First-principles data

In experiments on undoped Cs2HfCl6 (Fm-3m), the optical gap is 5.6 eV (powder, photoluminescence excitation maximum of the intrinsic 375 nm emission). HSE06@PBE predicts that a neutral Hf vacancy defect (Vac_Hf) in vacancy-ordered double perovskite Cs₂HfCl₆ (calculated in a cell of 36 atoms) has a theoretical largest eigenvalue gap in the neighborhood of the Fermi level of 2.604 eV, a theoretical HOMO-LUMO energy gap ΔE_HL of 2.403 eV, a M_tot per cell of 4 μB and a largest single-site spin moment (m_max) of 0.393 μB.

GGA-PBE predicts that Mg₂CdZn₃O₆ (space group Cm) has a lattice parameter a of 12.17 Å, a b-axis lattice constant of 3.345 Å, a c-axis lattice parameter of 7.932 Å, a density of 4.815 g/cm³, a nearest-neighbor distance averaged over all atoms of 2.013 Å and a lattice parameter β (conventional cell) of 104.5 degrees.

rev-vdW-DF2 predicts that a (110) slab of CuScSe₂ (space group I4̄2d) (4.0 Å thick) has a conduction band minimum below the vacuum level of 3.89 eV.

LDA gives a neutral N vacancy defect (Vac_N) (next to 2 Ge and 1 Si) in GeSiN₂O (space group Cm) (calculated in a cell of 30 atoms) a M_tot per cell of 1 μB and a largest single-site spin moment (m_max) of 0.119 μB.

LDA gives InAlS3 (space group R-3) (remark: doubtful: it includes the strain energy of another functional's geometry) an E_f of -0.93 eV per atom.

GGA-PBEsol predicts that Sc₃InAlGaN₆ (space group Cm) has a volume per atom of 10.6 Å³/atom.

Experimentally, bulk In2O3 (corundum type, R-3c) has a band gap of 3.0 eV (approximate). GGA-PBEsol predicts that a (101̄1) slab of corundum-type In₂O₃ (space group R3̄c) (6.9 Å thick) has a theoretical band gap of 1.55 eV.

LDA gives SeS₂ (space group C2) a volume per atom of 21.5 Å³/atom.

Experimentally, ZrO2 (Pca21) has a = 5.26, b = 5.068, c = 5.077 Å (diffraction, on the paper's own axes). Experimentally, ZrO2 (phase not stated) has a density of 6.1 g/cm³ (ceramic, approximate value). GGA-PBE predicts that ZrO₂ (space group Pca2₁) has a lattice parameter a of 5.324 Å, a b-axis lattice constant of 5.098 Å, a c-axis lattice parameter of 5.128 Å, a density of 5.880 g/cm³, a nearest-neighbor distance averaged over all atoms of 2.076 Å and a closest atom–atom distance of 2.045 Å.

LDA gives a (112̄0) slab of Al₃BiAsSb (space group P3m1) (6.4 Å thick) a conduction band minimum below the vacuum level of 4.98 eV.

LDA gives a (100) slab of Sc₂InAl₂N₅ (space group C2/m) (13.2 Å thick) a conduction band minimum below the vacuum level of 3.92 eV.

r²SCAN gives the (010) surface of In3GaSb4 (space group Cm) (6.9 Å film) a theoretical band gap of 0.44 eV.

GGA-PBE predicts that WMoRu₆ (space group Amm2) (-4.5% biaxial strain in the (112̄0) plane) has a lattice parameter a of 4.164 Å, a b-axis lattice constant of 5.758 Å and a c-axis lattice parameter of 9.095 Å.

GGA-PBEsol gives InAlGa2As2Sb2 (space group Pm) a ΔE_mix vs. Pm InGa₃As₂Sb₂ and Pm InAl₃As₂Sb₂ of 2.414 meV per atom.

GGA-PBEsol predicts that O incorporated on the N sublattice (O_N) in Ti₂CN (space group Imm2) (O doping level: 25%) has a N(E) within ~0.4 eV of E_F of 0.639 states/eV per atom.

PET-OMAD-S (machine-learned potential) predicts that the (100) surface of AgCuIn4 (space group I422) (10.2 Å film) has an E_surf of 0.67 J/m^2.